Calculated properties

| crystal | space group | case | functional | remark | result | experiment |
|---|---|---|---|---|---|---|
| CsCl-type HgLa | Pm-3m | - | PBEsol+SOC | - | average DOS within approximately ±0.2 eV of the Fermi level 1.361 states/eV per atom; Fermi velocity averaged over the Fermi surface 3.272 10⁵ m/s | - |
| Au$_{2}$Ba$_{3}$O$_{6}$ | I4/mmm | - | MACE-MPA-0 (machine-learned potential) | - | elastic stiffness constant C$_{44}$ 22.66 GPa; isotropic Poisson ratio (VRH) 0.348; polycrystalline longitudinal elastic wave velocity v$_{l}$ 3.863 km s⁻¹; polycrystalline transverse sound velocity 1.867 km s⁻¹; elastic Debye temperature θ$_{D}$ 240.3 K | - |
| ordered VW$_{0.5}$Mo$_{0.5}$S$_{4}$ | Pmm2 | ε$_{biax}$ = -1.6% in the (010) plane | PBE+D3(BJ) | - | volume 16.4 Å3/atom | - |
| cubic CaKF$_{3}$ | - | - | RPBE | - | conduction-band effective mass 0.59 m0 | - |
| In5GaAs6 | Cm | - | DFT (PBE) | - | shortest In nearest-neighbour distance 2.648 Å; longest In–neighbour distance in the first coordination sphere 2.691 Å | - |
| InB$_{4}$Sb$_{5}$ | R3m | - | PET-OMAD-S (machine-learned potential) | - | lowest Γ-point phonon frequency excluding acoustic modes (imaginary reported as negative) 30.15 1/cm | - |
| rock-salt GeSe | - | - | r2SCAN meta-GGA | - | volume 22.2 Å3/atom | GeSe (Pnma): volume = 22.91 Å³/atom (diffraction) |
| VAu$_{3}$Se$_{3}$S | R3m | - | DFT (PBE) | without LO-TO splitting | highest-frequency Γ mode without LO–TO splitting 356 1/cm | - |
| NiPt$_{2}$Fe$_{2}$ | I4mm | - | vdW-DF-cx | - | average DOS within approximately ±0.2 eV of the Fermi level 0.922 states/eV per atom; DOS spin polarization near E$_{F}$ -33.76 %; largest atomic spin magnetic moment 2.808 Bohr magnetons | - |
| Co$_{3}$Fe | P4/mmm | - | MEAM (force field) | - | volume 11.3 Å3/atom | - |
| wurtzite AlN | - | under uniaxial strain of +2% in the [11-20] direction | DFT (PBEsol) | - | strain energy E$_{s}$ 3.909 meV/atom; uniaxial stress (tension positive) 5.980 GPa | - |
| zinc-blende BP | - | - | r2SCAN meta-GGA | - | calculated electronic band gap 1.42 eV | band gap = 2.2 eV (powder, optical spectroscopy) |
| Al$_{2}$GaYN$_{4}$ | Cm | - | DFT (PBEsol) | - | lowest Γ-point phonon frequency excluding acoustic modes (imaginary reported as negative) 122.0 1/cm; average high-frequency dielectric constant 5.883; static refractive index n(0) averaged over directions 2.425 | - |
| MgTe$_{3}$ | P-42$_{1}$m | ε$_{biax}$ = -2% in the (001) plane | PET-MAD-S 1.6 (machine-learned potential) | - | lowest Γ-point phonon frequency excluding acoustic modes (imaginary reported as negative) 19.83 1/cm | - |
| In$_{3}$Au | Pm-3n | in the AuTl$_{3}$ lattice | r2SCAN+SOC | - | average DOS within approximately ±0.2 eV of the Fermi level 0.391 states/eV per atom | - |
| h-BN | - | under +3.6% shear between [1-100] and [11-20] | rev-vdW-DF2 | - | strain energy E$_{s}$ 12.34 meV/atom; shearing stress (τ) 12.23 GPa | - |